When YVO4 (I41/amd) is measured, the thermal conductivity is 9.5 W/(m K) (single crystal, along c, undoped, approximate literature average). When YVO4 (I41/amd) at ambient pressure is measured, the thermal conductivity is 8.9 W/(m K) (in the basal plane, 295 K, quasi-one-dimensional flash method). YVO4 in I41/amd (at 6 GPa) was studied in GGA-PBEsol, where its lowest optical phonon frequency at Γ (imaginary shown as negative) equals 24.46 cm-1, its average lattice thermal conductivity at 300 K equals 5.945 W/mK, its κ_lat ⊥ c at 300 K equals 5.584 W/mK, its κ_L,c(300 K) equals 6.665 W/mK and its κ_l,avg (300 K, no isotope scattering) equals 5.948 W/mK.

Within HSE, ScZrN2 in P4/mmm (-0.5% uniaxial strain along [110]) is found to have a lowest optical phonon frequency at Γ (imaginary shown as negative) of 250.3 cm-1.

Within GGA-PBEsol, rhombohedral NaAlSe2 in No. 166 is found to have a lowest optical phonon frequency at Γ (imaginary shown as negative) of 114.3 cm-1, a mean high-frequency relative permittivity of 6.524, an average lattice thermal conductivity at 300 K of 3.781 W/mK, a κ_lat ⊥ c at 300 K of 4.581 W/mK, a κ_L,c(300 K) of 2.181 W/mK and a κ_l,avg (300 K, no isotope scattering) of 3.844 W/mK.

Within PET-OMat-S (machine-learned potential), rhombohedral ordered In0.8Ga0.2Sb in No. 160 is found to have a lowest optical phonon frequency at Γ (imaginary shown as negative) of 22.55 cm-1.

Within GGA-PBEsol, orthorhombic ordered BaSe0.25Te0.75 in No. 47 (at 6 GPa) is found to have a lowest optical phonon frequency at Γ (imaginary shown as negative) of 34.42 cm-1.

Within SG4, CaPdAl6 in P4/mmm (-2.4% biaxial strain in the (001) plane, other dimensions held) is found to have a lowest optical phonon frequency at Γ (imaginary shown as negative) of 117.9 cm-1.

tetragonal ordered In0.6Al0.4P in No. 119 (-1% (001) biaxial strain) was studied in r²SCAN, where its lowest optical phonon frequency at Γ (imaginary shown as negative) equals 57.98 cm-1, its mean high-frequency relative permittivity equals 8.559 and its orientationally averaged refractive index in the long-wavelength limit equals 2.925.

Within PET-OMat-S (machine-learned potential), hexagonal GdCuO2 in No. 194 (at 3 GPa) is found to have a lowest optical phonon frequency at Γ (imaginary shown as negative) of 40.71 cm-1.

Within GGA-PBEsol, monoclinic InGa3P2As2 in No. 6 is found to have a lowest optical phonon frequency at Γ (imaginary shown as negative) of 39.79 cm-1.

orthorhombic NaAg2Cl3 in No. 71 was studied in GAM, where its lowest optical phonon frequency at Γ (imaginary shown as negative) equals -92.09 cm-1, its mean high-frequency relative permittivity equals 3.192 and its orientationally averaged refractive index in the long-wavelength limit equals 1.786.

BaWSe4 in I41/amd was studied in GGA-PBEsol, where its lowest optical phonon frequency at Γ (imaginary shown as negative) equals -25.83 cm-1.

Within MACE-MPA-0 (machine-learned potential), tetragonal AuCu5In2 in No. 139 is found to have a lowest optical phonon frequency at Γ (imaginary shown as negative) of 25.80 cm-1.

cubic Rb2PbZnF6 in No. 225 (at 5 GPa) was studied in GGA-PBEsol, where its lowest optical phonon frequency at Γ (imaginary shown as negative) equals -83.13 cm-1, its mean high-frequency relative permittivity equals 2.788, its orientationally averaged refractive index in the long-wavelength limit equals 1.670 and its extraordinary minus ordinary refractive index equals 0.000.

Within GGA-PBEsol, monoclinic K2AuCuS2 in No. 12 (constrained to the K2AuCuSe2 lattice) is found to have a lowest optical phonon frequency at Γ (imaginary shown as negative) of 40.88 cm-1, a mean high-frequency relative permittivity of 5.077 and an orientationally averaged refractive index in the long-wavelength limit of 2.253.

Within GGA-PBEsol, rhombohedral NaNCO in No. 148 (at 4 GPa) is found to have a lowest optical phonon frequency at Γ (imaginary shown as negative) of 43.71 cm-1, a mean high-frequency relative permittivity of 2.297, an orientationally averaged refractive index in the long-wavelength limit of 1.516 and an extraordinary minus ordinary refractive index of 0.295.

RbCd4P2Bi in R-3m was studied in GGA-PBEsol, where its lowest optical phonon frequency at Γ (imaginary shown as negative) equals 25.46 cm-1.